First-principles data

When trigonal BaSr₂Ti₃O₉ (#164) is calculated with MACE-MPA-0+D3(BJ) (machine-learned potential), the elastic constant C44 is 108.6 GPa, the Poisson's ratio (Hill average) is 0.242, the longitudinal speed of sound in a polycrystal is 7.825 km/s, the transverse speed of sound in a polycrystal is 4.567 km/s and the elastic Debye temperature is 653.1 K.

When cubic Sr₂SnTiO₆ (#225) (+2.4% [110] uniaxial strain) is calculated with PET-OMAD-S+D3(BJ) (machine-learned potential), the volume is 12 Å³/atom.

We ran HSEsol on trigonal ordered In₀.₅Ga₀.₅Se (#164) ((0001)-plane biaxial strain: +1.2%) and found that its calculated smallest direct gap is 0.862 eV.

When rhombohedral ScIn₂AlO₆ (#146) is calculated with RPBE (remark: doubtful: it includes the strain energy of another functional's geometry), the formation energy is -2.2 eV/atom.

When SnGeTe2 (Cm) (-1.5% biaxial strain in the (100) plane) is calculated with HSE06@PBE (remark: doubtful: the step to a band edge, which was taken from another method's bands, may not hold here), the calculated band gap is 0.3 eV.

We ran DFT-PBEsol on trigonal Hf₂ZrO₆ (#164) and found that its electron effective mass is 0.94 m_e.

We ran PBE+D3(BJ) on trigonal AlBN₂ (#164) (pressure: 3 GPa) and found that its electron effective mass is 0.64 m_e.

We ran PET-OMat-S (machine-learned potential) on tetragonal Mn₃Co₃Si₂ (#115) and found that its elastic constant C44 is 111.2 GPa.

We ran DFT-PBE on FeIr2Sn3 (Cmmm) and found that its density of states within about 0.2 eV of the Fermi level is 0.869 states/eV per atom, its spin polarisation near the Fermi level is -35.35 % and its largest spin moment on one atom is 2.331 μB.

When delta-tantalum(III) nitride (#225) is calculated with DFT (LDA), the density is 15.63 g/cm³, the mean distance to the nearest neighbour is 2.180 Å, the lattice constant a is 4.359 Å and the mean distance from the Ta site to its 6 nearest neighbours is 2.180 Å. Experiment gives TaN (Fm-3m) a density of 15.6 g/cm³ (δ, fcc) and a = 4.33 Å (powder).

We ran GW (G0W0@LDA) on orthorhombic barium metatitanate (BaTiO₃) (#38) and found that its calculated smallest direct gap is 4.643 eV. Experimentally, BaTiO3 (tetragonal, P4mm) has a smallest direct gap of 3.05 eV (single crystal, 298 K, from k^2 extrapolation, optical absorption edge).

We ran PET-OMat-S (machine-learned potential) on tetragonal Sr₂AgCrO₄ (#123) (remark: not the ground state; without LO-TO splitting) and found that its highest zone-center phonon is 580 cm-1.

When Ba2TiMoO6 (Fm-3m) is calculated with DFT (r2SCAN), the calculated band gap is 0.0 eV.

When 3R-molybdenum(IV) selenide is calculated with GFN1-xTB (tight binding) (remark: doubtful: it relaxed to a cell whose proportions differ from the given one's by over 8%), the volume is 20 Å³/atom.

We ran DFT (r2SCAN) on WSe3 (Pm-3m) and found that its formation energy is 0.2 eV/atom.

We ran DFT (r2SCAN) on cubic Bi₂Os₂O₇ (#227) ((001)-plane biaxial strain: +1.5%) and found that its density is 10.66 g/cm³, its mean distance to the nearest neighbour is 2.078 Å, its longest distance from Os to its first shell of neighbours is 2.020 Å and its strain normal to the (001) plane is -1.377 %.

When CuAu-ordered Ga2SbAs (P-4m2) (+0.8% biaxial strain in the (100) plane) is calculated with optB88-vdW, the energy relative to the unstrained cell is 1.156 meV/atom and the mean in-plane stress, positive in tension is 0.862 GPa.

We ran DFT (r2SCAN) on monoclinic TiPt₃Si₄ (#6) and found that its density of states within about 0.2 eV of the Fermi level is 0.513 states/eV per atom.

When hexagonal boron nitride (BN) (#187) ((0001)-plane biaxial strain: +3%) is calculated with vdW-DF, the calculated band gap is 4.2 eV. Experiment gives unstrained BN (P-6m2) an optical gap of 6.04 eV (deep-UV cryogenic micro-photoluminescence of the exciton).

We ran optB88-vdW on 2H-tungsten(IV) telluride (#194) and found that its shear modulus (Hill average) is 24.80 GPa, its Young's modulus (Hill average) is 61.27 GPa, its elastic constant C11 is 125.4 GPa, its elastic constant C12 is 32.20 GPa and its elastic constant C13 is 11.49 GPa. When WTe2 (Pmn21) is measured, the Young's modulus is 149.1 GPa (monolayer).

We ran DFT-PBE on rhombohedral Hf₂Nb₃N₅ (#166) (remark: doubtful: it includes the strain energy of another functional's geometry) and found that its formation energy is -1.4 eV/atom.

When cubic ordered AuIn₁.₂₅Ga₀.₇₅ (#215) is calculated with AM05, the density of states within about 0.4 eV of the Fermi level is 0.330 states/eV per atom.

We ran DFT-PBEsol on rhombohedral Al₂PBi (#166) (lattice parameters set to Al₂PSb values) (remark: without LO-TO splitting) and found that its highest zone-center phonon is 304 cm-1.

When hexagonal HfMoN₂ (#187) (strained +4.5% in shear between [112̄0] and [11̄00]) is calculated with DFT-PBE, the density of states within about 0.2 eV of the Fermi level is 0.429 states/eV per atom and the mean Fermi velocity is 4.808 10⁵ m/s.

We ran DFT-PBEsol on tetragonal ordered Ba₀.₅Ca₀.₅HfO₃ (#123) (pressure: 10 GPa) and found that its volume is 13 Å³/atom.

When trigonal ordered Hg₀.₅Zn₀.₅Te (#156) is calculated with PET-MAD-S 1.6 (machine-learned potential), the lowest optical phonon at the zone centre (negative if imaginary) is 27.35 cm⁻¹.

We ran HSE06@PBE on tetragonal ordered Hf₀.₅Zr₀.₅GeO₄ (#82) and found that its calculated smallest direct gap is 5.932 eV.

When tetragonal CrMoC₂ (#123) is calculated with MACE-MPA-0 (machine-learned potential) (remark: without LO-TO splitting), the highest zone-center phonon is 391 cm-1.

We ran AM05 on trigonal magnesium silicon diphosphide (MgSiP₂) (#156) (remark: without LO-TO splitting) and found that its highest zone-center phonon is 539 cm-1.

When RbCaCl3 (Pm-3m) is calculated with DFT (LDA), the bulk modulus is 33 GPa.

We ran PBE+D3(BJ) on WMo3S3Se5 (P3m1) (-3.6% biaxial strain in the (0001) plane) and found that its lattice constant a is 3.111 Å, its lattice constant c is 25.33 Å, its density is 7.530 g/cm³, its mean distance to the nearest neighbour is 2.445 Å, its shortest distance from S to its first shell of neighbours is 2.383 Å and its longest distance from S to its first shell of neighbours is 2.393 Å.

We ran DFT (LDA) on tetragonal Ba₂CoNbO₆ (#123) and found that its density of states within about 0.2 eV of the Fermi level is 0.293 states/eV per atom and its largest spin moment on one atom is 2.343 μB.